DFT results

| compound | space group | system | functional | remark | atomic volume [Å^3/atom] | lab value |
|---|---|---|---|---|---|---|
| Hf1 Ni2 Sn2 Zr1 | R3m, #160 | biaxially strained by +4.5% in the (11-20) plane | DFT-PBE | - | 20.4 | - |
| S5 Se3 W4 | Pm, #6 | Pm ordering, 45% unlike pairs | GFN1-xTB (tight binding) | - | 17.7 | - |
| MoS2 | P21/m | - | rev-vdW-DF2 | - | 18.1 | MoS2 (R3m): volume = 17.73 Å³/atom (diffraction) |
| fluorite CdF2 | Fm-3m | - | revTPSS | - | 13.3 | volume = 13.03 Å³/atom (diffraction) |
| Sr3MgNb2O9 | P-3m1 | -0.5% uniaxial strain along [11-20] | DFT-PBE | - | 13.1 | - |
| HfZr3N4 | C2/m | +2.4% uniaxial strain along [010] | DFT-r2SCAN | - | 12.1 | - |
| BaCaTi2O6 | Pmm2 | +1.5% uniaxial strain along [010] | DFT-r2SCAN | - | 12.4 | - |
| Cd1 Hg1 Se1 Te1 | Pmm2, #25 | biaxially strained by -3% in the (010) plane | DFT-r2SCAN | - | 31.3 | - |
| Nb1 O8 W3 | Cmmm, #65 | uniaxial strain ε = +1.5% along [001] | PET-OMAD-S (machine-learned potential) | doubtful: the cells may differ in a second way, such as a distortion that only some of them made, so their differences needn't come from the stated change | 11.3 | - |
| Ga1 In1 O3 | R32, #155 | - | DFT-r2SCAN | - | 11.2 | Ga1 In1 O3 (P63/mmc): volume = 11.42 Å³/atom (diffraction) |
| C1 Mg2 P1 Y1 | P4mm, #99 | - | DFT-PBEsol | - | 17.7 | - |
| phenacite-type germanium nitride | - | uniaxial strain ε = +3% along [0001] | DFT-PBEsol | - | 12.8 | - |
| Al1 Pt3 | Pm-3m, #221 | - | DFT-PBEsol | - | 14.6 | - |
| silver | Fm-3m, #225 | - | RPBE | - | 19.0 | volume = 17.06 Å³/atom (diffraction) |
| In2 Li1 Pt1 | Fm-3m, #225 | - | SCAN | - | 16.9 | - |
| Cu1 Mg3 O4 | Pm-3m, #221 | - | CHGNet 0.3.0 (machine-learned potential) | - | 9.6 | - |